Simulation summary

PET-MAD-S 1.6 (machine-learned potential) gives neutral selenium on the antimony site in rhombohedral SnBiSbSe4 (#160) (28-atom supercell, referenced to the pure elements) (remark: doubtful: it includes the strain energy of another functional's geometry) an E_f of 1.21 eV. PBE gives a tetragonal Sr2NiMoO6(100) slab (t_film = 5.6 Å) (remark: not the ground state) a total magnetic moment per atom of 0.20 μB/atom. r²SCAN gives a 2D form of Ge3AsP2 (remark: doubtful: it includes the strain energy of another functional's geometry) an E_mix (reference: GeP and GeAs sheets of the same type) of 4.084 meV per atom. rev-vdW-DF2 gives trigonal InGaSe2 (#156) a theoretical Eg^dir of 0.207 eV. HSE06 gives a monoclinic RuAs4(010) slab (#14) (t_film = 10.2 Å) (remark: doubtful: the step to a band edge, which was taken from another method's bands, may not hold here) a CBM depth below vacuum of 4.48 eV. PET-OMat-S (machine-learned potential) predicts that the (11-20) surface of InAl2N3 (P3m1) (4.9 Å film) has an E_surf of 1.68 J m⁻². PET-OMat-S (machine-learned potential) gives As substituting for Si (next to 4 Si) in Si3C (P-4m2) (under +1.2% of biaxial strain in the (001) plane, 1 in 24) a substitution energy E_sub of -0.01 eV. PBEsol gives rhombohedral PbAl2SnO6 (#146) an atomic volume of 10.9 Å3/atom. PBEsol gives zinc at the silver position in tetragonal AuAgSb (#129) (1-in-8 replacement) a lattice parameter a of 4.385 Å, a c-axis lattice parameter of 6.430 Å, a doped-site bond distance d_avg, averaged over the 9 nearest neighbours of 2.917 Å and a ΔV/V (per-atom volumes) of -0.138 %. PET-OMAD-S (machine-learned potential) predicts that Zr substituting for Ta in TaWSi4 (C2/m) (1 in 6) has a substitution energy E_sub of 0.27 eV. PBEsol gives an α-CdSO4(100) slab (t_film = 6.5 Å) an average distance from each atom to its closest neighbor of 1.606 Å, a geometric slab thickness excluding atomic radii of 5.617 Å and a shortest interatomic distance of 1.471 Å. PBEsol predicts that monoclinic Au3Ag (#12) has an atomic volume of 16.9 Å3/atom. r²SCAN gives a tetragonal LaRu2As2(100) slab (#139) (t_film = 8.4 Å) an E_surf of 1.42 J m⁻². PBEsol gives hexagonal MnB2 (#191) a lattice parameter a of 2.987 Å and a c-axis lattice parameter of 2.882 Å. Experiment gives MnB2 (P6/mmm) a = 3.006, c = 3.038 Å (powder, 300 K, X-ray diffraction). PBE predicts that the (110) surface of InBi (F-43m) (14.5 Å film) has an E_surf of 0.25 J m⁻². PBE gives monoclinic HfTi2VO8 (#8) (remark: doubtful) an electron effective mass of 2.96 m_0. PBEsol gives fcc Cu an electronic DOS in a window of about ±0.4 eV centered on the Fermi energy of 0.283 states/eV per atom. r²SCAN predicts that a (001) surface slab of MoFe2B4 (≈12 Å thick, Fe → Os substitution at the outermost Fe sites) has a WF of 5.23 eV. PBE gives a neutral In vacancy in InGaO3 (P63/mmc) (30-atom cell) an average outward movement of the atoms coordinating the defect site of 0.253 Å and a maximum change in position of a host atom of 0.254 Å. PBE predicts that A-type Lu2O3 (with -1.5% equibiaxial strain applied parallel to (0001)) has a theoretical max. energy gap near EF of 3.948 eV and a theoretical gap between the highest occupied and lowest unoccupied levels of 3.948 eV. In the lab, unstrained Lu2O3 (Ia-3) shows a band gap of 5.5 eV (optical edge). PBEsol gives hexagonal Be9Mg2Ga (#189) an electronic DOS in a window of about ±0.4 eV centered on the Fermi energy of 0.176 states/eV per atom, a GH of 60.51 GPa, an E_VRH of 146.4 GPa and a frequency of the highest optical mode at Γ in the computed cell of 612.5 cm-1. PBE predicts that a neutral tellurium vacancy defect (site 3 of 6) in a sheet of Mo4SSeTe6 (calculated in a cell of 24 atoms) (remark: doubtful) has a WF of 4.73 eV. r²SCAN+D3(BJ) gives monoclinic Bi4I3Br (#8) an atomic volume of 39.8 Å3/atom. PBEsol predicts that Al substituting for Ga (6-fold site) in Ru3Ga4 (P-1) (under -0.5% of biaxial strain in the (100) plane, 1 in 20) has an electronic DOS in a window of about ±0.4 eV centered on the Fermi energy of 0.715 states/eV per atom. r²SCAN predicts that a B27 TiSi(100) slab (t_film = 9.7 Å) has an E_surf of 2.47 J m⁻². PBE+rVV10L predicts that a tetragonal HfO2(100) slab (#137) (t_film = 5.4 Å) has a CBM depth below vacuum of 2.33 eV. As measured, HfO2 (phase not stated) has an electron affinity of 2.5 eV. revPBE predicts that a monoclinic TiGeSi(001) slab (#15) (t_film = 8.6 Å) (remark: doubtful: it includes the strain energy of another functional's geometry) has an E_surf of 1.52 J m⁻². PBEsol predicts that Fe7Co5Pt2 (Cmmm) (remark: doubtful: it includes the strain energy of another functional's geometry) has a formation energy from the elements of 0.00 eV per atom. PBEsol gives a monoclinic CoPdGeSi(100) slab (#4) (t_film = 4.7 Å) an electronic DOS in a window of about ±0.2 eV centered on the Fermi energy of 0.565 states/eV per atom. LDA gives tetragonal SrPd2As2 (#139) an electronic DOS in a window of about ±0.2 eV centered on the Fermi energy of 0.384 states/eV per atom. HSE06 predicts that a trigonal InGa2PAs2(11-20) slab (#156) (t_film = 8.1 Å) has a theoretical Eg^dir of 2.063 eV. EAM (force field) gives α-Al an atomic volume of 16.4 Å3/atom. Experiment gives Al (Fm-3m) a volume of 16.60 Å³/atom (diffraction).